Computed values

According to r²SCAN+rVV10 shifted to the HSE06 gap, wurtzite copper iodide has a refractive index at long wavelengths of 2.30, an electronic permittivity of 5.28, a refractive index at 589 nm of 2.41, a birefringence at long wavelengths of 0.022, a birefringence at 589 nm of 0.027 and a Abbe number of 14. Measurements on CuI (F-43m) find an electronic permittivity of 4.84. Measurements on CuI (cubic, F-43m) find a refractive index of 2.346 (at 589 nm).
At the r2SCAN meta-GGA level, Ca3Pd2Ag2 (Cmmm) shows a states at the Fermi level per eV per atom of its element (Ca 3d) of 0.36, a states at the Fermi level per eV per atom of its element (Pd 4d) of 0.13 and a states at the Fermi level per eV per atom of its element (Ag 4d) of 0.033.
At the r2SCAN meta-GGA level, intermetallic TiNi6Ga (P4/mmm, tetragonal) shows a Curie temperature of 27 K, a mean field temperature of 32 K, a Curie Weiss temperature of 32 K and a magnon bandwidth of 204 meV.
According to r2SCAN meta-GGA, intermetallic MgTiPt2 (P4/mmm, tetragonal) has a quadrupole coupling size (Ti) of 0.580 MHz and a highest NQR line (Ti) of 0.124 MHz.
At the r2SCAN meta-GGA level, intermetallic Mo2Cr (P-3m1, trigonal) shows a wavelength (dip in reflectance) of 390 nm and a reflectance (dip in reflectance) of 57 %.
According to r²SCAN+U, Bi2NiZrO6 (P21/c) has a Neel temperature of 6.5 K, a mean field temperature of 10 K, a Curie Weiss temperature of -8.3 K, a magnon bandwidth of 2.8 meV and a fastest magnon speed of 1.9 km/s.
At the r2SCAN meta-GGA level, V5W2Ir (I4/mmm) shows a resistivity times mean free path along worst axis of 12.7 ×10⁻¹⁶ Ω m².
At the r2SCAN meta-GGA level, the gadolinium zinc germanide Gd2Zn6Ge3 (P-62m, hexagonal) shows an interband ε2 (3 eV) of 25 and an interband ε2 (5 eV) of 8.5.
At the r2SCAN meta-GGA level, intermetallic Y2ZnIn2 (C2/m, monoclinic) shows a states at the Fermi level of 0.44 per eV per atom.
At the r²SCAN+rVV10 level, C17H13NO4 (P2_1, monoclinic) shows a distance to the next valence band of 0.00 eV.
According to r2SCAN meta-GGA, ordered LaGe0.5Si1.5 (Pmm2, orthorhombic) has a volume of 22 Å³ per atom.
At the r2SCAN meta-GGA level, Ni14GeSb (P4/mmm, tetragonal) shows a magnetic moment of 0.0 μB per atom.